With SevenNet-l3i5 (machine-learned potential), we obtain for CrCu3 (space group Pm-3m) (remark: not the ground state) a G_Hill of 37.05 GPa, an E_VRH of 101.0 GPa, a C11 of 148.8 GPa, a C12 of 110.0 GPa, a C44 of 56.98 GPa and a Poisson's ratio (Voigt–Reuss–Hill average) of 0.363.
With PET-OMat-S (machine-learned potential), we obtain for NbMoAl10 (space group P312) a G_Hill of 90.24 GPa, an E_VRH of 212.8 GPa, a C11 of 211.7 GPa, a C12 of 47.40 GPa, a C13 of 62.41 GPa and a C33 of 228.5 GPa.
With SevenNet-l3i5 (machine-learned potential), we obtain for Ba2AuCu (space group Fm-3m) a G_Hill of 9.08 GPa, an E_VRH of 24.16 GPa, a C11 of 41.58 GPa, a C12 of 14.84 GPa, a C44 of 6.98 GPa and a Poisson's ratio (Voigt–Reuss–Hill average) of 0.331.
With PBEsol, we obtain for In₂Ga₅Sb₇ (space group R3m) a G_Hill of 25.88 GPa, an E_VRH of 65.81 GPa, a C11 of 84.98 GPa, a C12 of 30.82 GPa, a C13 of 26.69 GPa and a C33 of 94.21 GPa.
Calculations on PbSn₅S₆ (space group C2/m) with PBEsol yield a G_Hill of 32.39 GPa, an E_VRH of 82.28 GPa, a Poisson's ratio (Voigt–Reuss–Hill average) of 0.270, a longitudinal sound velocity vl (polycrystalline) of 4.235 km/s, a polycrystalline transverse sound velocity of 2.377 km/s and a θD from elastic constants of 273.1 K.
With EAM (force field), we obtain for Ta₇Mo (space group P4/mmm) a G_Hill of 71.41 GPa, an E_VRH of 191.2 GPa, a C11 of 304.0 GPa, a C12 of 126.6 GPa, a C13 of 163.4 GPa and a C33 of 265.9 GPa.
Calculations on HfZrB₄ (space group Immm) with MACE-MPA-0 (machine-learned potential) yield a G_Hill of 222.0 GPa, an E_VRH of 513.3 GPa, a Poisson's ratio (Voigt–Reuss–Hill average) of 0.156, a longitudinal sound velocity vl (polycrystalline) of 8.017 km/s, a polycrystalline transverse sound velocity of 5.118 km/s and a θD from elastic constants of 771.7 K. As measured, HfZrB4 (alloy, P6/mmm) has a Young's modulus of 528.2 GPa (98% dense, micro-indentation).
With PBEsol, we obtain for GaNbO₄ (space group I4̄) a G_Hill of 16.73 GPa, an E_VRH of 45.76 GPa, a C44 of 22.26 GPa, a polycrystalline transverse sound velocity of 2.580 km/s and a θD from elastic constants of 296.2 K.
Calculations on In₂Ga₂As₃Sb (space group Amm2) with PET-MAD-S 1.6 (machine-learned potential) yield a G_Hill of 29.51 GPa, an E_VRH of 75.00 GPa, a Poisson's ratio (Voigt–Reuss–Hill average) of 0.271, a Vickers hardness (empirical model) of 4.456 GPa, a longitudinal sound velocity vl (polycrystalline) of 4.136 km/s and a polycrystalline transverse sound velocity of 2.320 km/s.
With PBEsol, we obtain for AgBiOTe (space group P4/nmm) a G_Hill of 34.81 GPa, an E_VRH of 90.55 GPa, a C11 of 127.8 GPa, a C12 of 64.36 GPa, a C13 of 52.60 GPa and a C33 of 97.14 GPa.
Calculations on In3BP3As (space group Amm2) with PBEsol yield a G_Hill of 35.57 GPa, an E_VRH of 91.76 GPa, a Poisson's ratio (Voigt–Reuss–Hill average) of 0.290, a Vickers hardness (empirical model) of 5.371 GPa, a longitudinal sound velocity vl (polycrystalline) of 4.951 km/s and a polycrystalline transverse sound velocity of 2.693 km/s.
With PBEsol, we obtain for NaAuI2 (space group P63/mmc) a G_Hill of 2.26 GPa, an E_VRH of 6.32 GPa, a C11 of 9.28 GPa, a C12 of 6.04 GPa and a C13 of 12.01 GPa.
With MACE-MPA-0 (machine-learned potential), we obtain for NaLa₂NbO₆ (space group R3) a G_Hill of 38.73 GPa, an E_VRH of 95.36 GPa, a C11 of 149.1 GPa, a C12 of 65.93 GPa, a C13 of 20.57 GPa and a C33 of 72.89 GPa.
With PBEsol, we obtain for Hf₃ZrO₈ (space group I4̄2m) a G_Hill of 76.11 GPa, an E_VRH of 202.9 GPa, a max. Γ phonon freq. (computed cell) of 706.8 cm⁻¹, an excess enthalpy over a mechanical mixture of P42/nmc HfO₂ and P42/nmc ZrO₂ of 0.666 meV per atom and a Poisson's ratio (Voigt–Reuss–Hill average) of 0.333.
With PET-OMat-S (machine-learned potential), we obtain for CuAgMnSiTe4 (space group I-4) a G_Hill of 16.98 GPa, an E_VRH of 45.28 GPa, a C11 of 59.65 GPa, a C12 of 39.85 GPa, a C13 of 37.34 GPa and a C33 of 59.51 GPa.
With MACE-MPA-0 (machine-learned potential), we obtain for SrCu₂SiSSe₃ (space group P1) a G_Hill of 16.98 GPa, an E_VRH of 44.21 GPa, a Poisson's ratio (Voigt–Reuss–Hill average) of 0.302, a longitudinal sound velocity vl (polycrystalline) of 3.586 km/s, a polycrystalline transverse sound velocity of 1.910 km/s and a θD from elastic constants of 224.0 K.
With PBEsol, we obtain for In₄PAsSb₂ (space group Amm2) a G_Hill of 23.67 GPa, an E_VRH of 61.37 GPa, a Poisson's ratio (Voigt–Reuss–Hill average) of 0.297, a Vickers hardness (empirical model) of 3.573 GPa, a longitudinal sound velocity vl (polycrystalline) of 3.859 km/s and a polycrystalline transverse sound velocity of 2.075 km/s.
Calculations on Li₂PdH₆ (space group Fm3̄m) with PET-OMAD-S (machine-learned potential) yield a G_Hill of 16.66 GPa, an E_VRH of 41.56 GPa, a C11 of 48.97 GPa, a C12 of 16.62 GPa, a C44 of 16.99 GPa and a Poisson's ratio (Voigt–Reuss–Hill average) of 0.247.
With PET-OMat-S (machine-learned potential), we obtain for YIrP (space group P-62m) a G_Hill of 60.31 GPa, an E_VRH of 160.0 GPa, a C11 of 235.3 GPa, a C12 of 103.6 GPa, a C13 of 121.4 GPa and a C33 of 222.6 GPa.
With SevenNet-l3i5 (machine-learned potential), we obtain for MgCu₂Ga (space group P4/mmm) (remark: doubtful: it relaxed to a cell whose proportions differ from the given one's by over 8%) a G_Hill of 27.31 GPa, an E_VRH of 74.48 GPa, a C11 of 131.9 GPa, a C12 of 70.88 GPa, a C13 of 79.99 GPa and a C33 of 100.5 GPa.
Calculations on HfTaN₂ (space group P3̄m1) with PET-OMAD-S (machine-learned potential) yield a G_Hill of 152.8 GPa, an E_VRH of 388.0 GPa, a C11 of 450.9 GPa, a C12 of 157.8 GPa, a C13 of 188.0 GPa and a C33 of 582.8 GPa.
With MACE-MPA-0 (machine-learned potential), we obtain for PbGaAlSe4 (space group P4/nbm) a G_Hill of 16.47 GPa, an E_VRH of 42.68 GPa, a C11 of 45.79 GPa, a C12 of 28.74 GPa, a C13 of 20.49 GPa and a C33 of 89.79 GPa.
With PET-OMAD-S+D3(BJ) (machine-learned potential), we obtain for Sc2InYN4 (space group C2/m) a G_Hill of 120.8 GPa, an E_VRH of 299.2 GPa, a Poisson's ratio (Voigt–Reuss–Hill average) of 0.239, a longitudinal sound velocity vl (polycrystalline) of 7.621 km/s, a polycrystalline transverse sound velocity of 4.464 km/s and a θD from elastic constants of 644.0 K.
Calculations on Y2ZnSi2 (space group Immm) with PET-MAD-S 1.6 (machine-learned potential) yield a G_Hill of 55.76 GPa, an E_VRH of 133.0 GPa, a Poisson's ratio (Voigt–Reuss–Hill average) of 0.192, a longitudinal sound velocity vl (polycrystalline) of 5.458 km/s, a polycrystalline transverse sound velocity of 3.368 km/s and a θD from elastic constants of 406.0 K.
With PET-OMAD-S (machine-learned potential), we obtain for AuAg (space group P6̄m2) a G_Hill of 36.28 GPa, an E_VRH of 100.2 GPa, a C11 of 192.3 GPa, a C12 of 127.1 GPa, a C13 of 104.8 GPa and a C33 of 203.5 GPa.
Calculations on TiCo₄Ge₃ (space group I4/mmm) with PET-OMat-S (machine-learned potential) yield a G_Hill of 38.88 GPa, an E_VRH of 107.8 GPa, a C11 of 225.9 GPa, a C12 of 101.4 GPa, a C13 of 145.1 GPa and a C33 of 186.3 GPa.
Calculations on Tl₃InP₂Sb₂ (space group C2) with PBEsol yield a G_Hill of 20.89 GPa, an E_VRH of 54.40 GPa, a Poisson's ratio (Voigt–Reuss–Hill average) of 0.302, a longitudinal sound velocity vl (polycrystalline) of 3.265 km/s, a polycrystalline transverse sound velocity of 1.740 km/s and a θD from elastic constants of 184.1 K.
With PBEsol, we obtain for MgGeN₂ (space group Cm) a G_Hill of 78.51 GPa, an E_VRH of 201.0 GPa, a Poisson's ratio (Voigt–Reuss–Hill average) of 0.280, a longitudinal sound velocity vl (polycrystalline) of 7.653 km/s and a polycrystalline transverse sound velocity of 4.232 km/s.
With PET-MAD-S 1.6 (machine-learned potential), we obtain for NaSrGaF₆ (space group P312) a G_Hill of 23.83 GPa, an E_VRH of 63.13 GPa, a C11 of 93.22 GPa, a C12 of 52.24 GPa, a C13 of 45.94 GPa and a C33 of 72.74 GPa.
Calculations on LiYAuGa (space group F4̄3m) with MACE-MPA-0 (machine-learned potential) yield a G_Hill of 25.40 GPa, an E_VRH of 69.14 GPa, a C11 of 109.1 GPa, a C12 of 69.83 GPa, a C44 of 30.16 GPa and a Poisson's ratio (Voigt–Reuss–Hill average) of 0.361.
Calculations on AgCuAl₄ (space group P3m1) with EAM (force field) yield a G_Hill of 32.30 GPa, an E_VRH of 87.05 GPa, a C11 of 149.1 GPa, a C12 of 78.18 GPa, a C13 of 68.31 GPa and a C33 of 132.6 GPa.
Calculations on Sc₆InAlN₈ (space group R3m) with PBEsol yield a G_Hill of 143.0 GPa, an E_VRH of 350.6 GPa, a C11 of 421.8 GPa, a C12 of 120.0 GPa and a C13 of 100.5 GPa.